{"compound": "GeSb₂Se₄", "system": "Ge_Sb (q = 0) (site 2 of 2) in a sheet, 28-atom cell", "method": "vdW-DF2", "remark": "doubtful", "net spin moment of the cell [μB]": 0.027, "largest spin moment on one atom [μB]": 0.004}
{"compound": "SnSi₄GeN₈", "space_group": "Pm", "method": "DFT (r2SCAN)", "volume [Å³ per atom]": 11.6}
{"compound": "Sn₃C₂Ge", "space_group": "P3m1", "system": "N_C (site 2 of 2), 25% N", "method": "DFT (PBE)", "density of states within about 0.4 eV of the Fermi level [states/eV per atom]": 0.242}
{"compound": "Ca₃Ag₃PSb₂", "space_group": "P6̄", "method": "DFT (r2SCAN)", "volume [Å³ per atom]": 23.1}
{"compound": "tetragonal barium titanium oxide", "system": "V_Ti (q = 0), 30-atom cell", "method": "DFT (PBE)", "net spin moment of the cell [μB]": 4, "largest spin moment on one atom [μB]": 0.457}
{"compound": "LiVO₃ (lithium metavanadate)", "space_group": "R3̄", "system": "Pb_Li, 25% Pb", "measured": "undoped LiVO3 (C2/c): band gap = 3.1 eV (powder, 295 K, diffuse reflectance)", "method": "DFT (PBEsol)", "computed widest gap near the Fermi level [eV]": 1.824, "computed gap between filled and empty levels [eV]": 0.000}
{"compound": "TiWO₅", "space_group": "Pmn2₁", "system": "(100)-oriented surface, 7.6 Å film", "method": "DFT (PBE)", "electron affinity [eV]": 4.69}
{"compound": "WMo₂", "space_group": "Fmmm", "system": "(010)-oriented surface, 11.1 Å film", "method": "DFT (r2SCAN)", "work function [eV]": 4.58}
{"compound": "SrCrO₄ (strontium chromate(VI))", "space_group": "P2₁/c", "system": "(001)-oriented surface, 6.9 Å film", "method": "DFT (PBE)", "remark": "doubtful: it includes the strain energy of another functional's geometry", "surface energy [J/m²]": 0.23}
{"compound": "NbW₂Mo", "space_group": "Imm2", "system": "(010)-oriented surface, 9.1 Å film", "method": "DFT (PBEsol)", "work function [eV]": 4.68}
{"compound": "Sb₂STe₂", "space_group": "R3m", "system": "2D slab, 1 layer", "method": "SevenNet-0+D3(BJ) (machine-learned potential)", "formation energy [eV per atom]": -0.10}
{"compound": "Zr₅CN₄", "space_group": "R3̄m", "method": "DFT (PBEsol)", "lattice constant a [Å]": 3.242, "lattice constant c [Å]": 39.59}
{"compound": "ZrTiO₄ (zirconium titanate)", "space_group": "C2/m", "system": "(001)-oriented surface, 13.0 Å film", "method": "DFT (PBEsol)", "ionization energy [eV]": 6.74}
{"compound": "cubic barium metastannate", "space_group": "Pm3̄m", "system": "Fe_Sn, 25% Fe", "measured": "BaSnO3 (cubic perovskite, Pm-3m): band gap = 2.99 eV (single crystal, 298 K, indirect, melt-grown, undoped, optical absorption)", "method": "hybrid DFT (HSE06)", "remark": "doubtful", "computed widest gap near the Fermi level [eV]": 2.302}
{"compound": "SnGeTeSe", "space_group": "P1", "method": "DFT (PBE)", "energy of mixing from SnGeTe2 and SnGeSe2 in the Pm structure [meV/atom]": 12.06, "highest zone-centre vibration of the computed cell [cm⁻¹]": 165.4}
{"compound": "Zn₄SnSiO₈", "space_group": "F4̄3m", "method": "DFT (PBEsol)", "shear modulus (Hill average) [GPa]": 47.31, "Young's modulus (Hill average) [GPa]": 130.2, "elastic constant C11 [GPa]": 215.0, "elastic constant C12 [GPa]": 155.9, "elastic constant C44 [GPa]": 64.89, "highest zone-centre vibration of the computed cell [cm⁻¹]": 748.8}